{"compound": "Be2Ni4Ta", "space_group": "P4_2/mnm, No. 136", "method": "r²SCAN", "magnetic moment per atom [μ_B/atom]": 0.0}
{"compound": "MgAg3PS", "space_group": "F-43m", "method": "r²SCAN+rVV10", "mean atomic volume [Å3/atom]": 18}
{"compound": "Cu2AgNa3O6", "space_group": "Pmmm, No. 47", "method": "r²SCAN+rVV10", "mass density [g/cm^3]": 4.74, "energy relative to competing phases [meV atom⁻¹]": 59, "cohesive energy (E_coh) [eV/atom]": 3.68}
{"compound": "Nb6SbTe", "space_group": "Pm-3, No. 200", "method": "r²SCAN", "mass density [g/cm^3]": 9.14, "energy relative to competing phases [meV atom⁻¹]": 1, "cohesive energy (E_coh) [eV/atom]": 5.74, "Fermi-level density of states [per eV per atom]": 0.41}
{"compound": "OsNa2SbO6", "space_group": "P-1, No. 2", "method": "r²SCAN", "largest local moment [μ_B]": 0.99, "magnetic polarization J [T]": 0.00, "min(E_non-FM) − EFM [meV per magnetic atom]": -110}
{"compound": "Cu2Co15Th2", "space_group": "R-3m, No. 166", "system": "transition: Curie", "method": "r²SCAN disordered spins, mean field", "mean-field Curie temperature from disordered local moments [K]": 1762}
{"compound": "CuNaSe", "space_group": "P4/nmm, No. 129", "method": "r²SCAN", "ε∞ (r2SCAN)": 7.17}
{"compound": "TcFeSr2O6", "space_group": "C2/m, No. 12", "method": "r²SCAN", "largest local moment [μ_B]": 3.78, "magnetic polarization J [T]": 0.09, "spin polarization ratio at the Fermi energy (absolute value) [%]": 100, "min(E_non-FM) − EFM [meV per magnetic atom]": -112}
{"compound": "SrSnS2", "space_group": "P21/c", "method": "r²SCAN+rVV10", "decomposition energy for release of solid S [eV per S atom]": 1.07, "first-step mass loss due to S release [%]": 11.9}
{"compound": "CaMgPO4F", "space_group": "C2/c, No. 15", "method": "r²SCAN", "magnetic moment per atom [μ_B/atom]": 0.0}
{"compound": "WVCsO6", "space_group": "Imma, No. 74", "method": "r²SCAN", "mean atomic volume [Å3/atom]": 14}
{"compound": "TiMnIr4Al2", "space_group": "P4/mmm", "method": "r²SCAN+rVV10", "mass density [g/cm^3]": 13.85, "energy relative to competing phases [meV atom⁻¹]": -9, "cohesive energy (E_coh) [eV/atom]": 6.70, "Fermi-level density of states [per eV per atom]": 0.13}
{"compound": "Fe2MgGe2", "space_group": "I4/mmm, No. 139", "method": "PBE", "magnetic moment per atom [μ_B/atom]": 0.7}
{"compound": "ZrIr2H7", "space_group": "C2", "method": "r²SCAN", "E_form [eV/atom]": -0.2}
{"compound": "CaZnOTe", "space_group": "P63mc", "method": "HSE06", "mean atomic volume [Å3/atom]": 22}
{"compound": "RuTiMn2O6", "space_group": "P-1, No. 2", "method": "r²SCAN+U", "E_form [eV/atom]": -2.2}
{"compound": "W2NaRb3O8", "space_group": "P-3m1, No. 164", "method": "HSE06", "calculated min. direct gap [eV]": 6.53}
{"compound": "MnB4", "space_group": "Immm", "method": "r²SCAN", "largest local moment [μ_B]": 0.75, "magnetic polarization J [T]": 0.00, "spin polarization ratio at the Fermi energy (absolute value) [%]": 0.0, "min(E_non-FM) − EFM [meV per magnetic atom]": -19}
{"compound": "Ag4V2O7", "space_group": "R-3", "method": "r²SCAN+rVV10", "mean atomic volume [Å3/atom]": 20}
{"compound": "TaMo2N3", "space_group": "P-6m2", "method": "PBE", "magnetic moment per atom [μ_B/atom]": 0.0}
{"compound": "TaHfYO6", "space_group": "Pc, No. 7", "method": "r²SCAN", "mass density [g/cm^3]": 8.40, "cohesive energy (E_coh) [eV/atom]": 7.55}
{"compound": "Ba3Li2NaF9", "space_group": "P6_3/mmc, No. 194", "system": "compare: mixture", "method": "RPBE", "V0 (RPBE) [Å3/atom]": 15.01, "RPBE formation energy [eV/atom]": -3.291}
{"compound": "FeBiRa2O6", "space_group": "Fm-3m, No. 225", "method": "r²SCAN+U", "mean atomic volume [Å3/atom]": 15}
{"compound": "Bi2Ba2Te2S3", "space_group": "P-4m2, No. 115", "method": "r²SCAN+rVV10", "magnetic moment per atom [μ_B/atom]": 0.0}
{"compound": "InCu2Gd2", "space_group": "P4/mbm, No. 127", "method": "r²SCAN", "mass density [g/cm^3]": 8.56, "energy relative to competing phases [meV atom⁻¹]": -23, "cohesive energy (E_coh) [eV/atom]": 4.03, "Fermi-level density of states [per eV per atom]": 0.48}
{"compound": "CsNa11Th6F36", "space_group": "R3", "method": "r²SCAN", "E_form [eV/atom]": -3.8}
{"compound": "Rb2AuRhBr6", "space_group": "Fm-3m", "method": "r²SCAN+rVV10", "magnetic moment per atom [μ_B/atom]": 0.0}
{"compound": "CaBe2N2", "space_group": "P4/mbm", "method": "HSE06", "mean atomic volume [Å3/atom]": 11, "observed": "CaBe2N2 (I4/mcm): volume 10.64 Å³/atom (diffraction)"}
{"compound": "Si5As3H", "space_group": "C2/m, No. 12", "method": "G0W0 with the Wannier-Mott model (from r²SCAN)", "energy of the lowest-lying direct excitonic state at the G₀W₀+BSE level [eV]": 1.80}
{"compound": "KAlH4", "space_group": "I41/a", "method": "r²SCAN", "magnetic moment per atom [μ_B/atom]": 0.0}
{"compound": "Pb2LiNaF6", "space_group": "R3, No. 146", "method": "HSE06", "calculated min. direct gap [eV]": 5.78}
{"compound": "Ga3Os", "space_group": "P4_2/mnm, No. 136", "method": "r²SCAN", "mass density [g/cm^3]": 9.30, "energy relative to competing phases [meV atom⁻¹]": -143, "cohesive energy (E_coh) [eV/atom]": 4.45}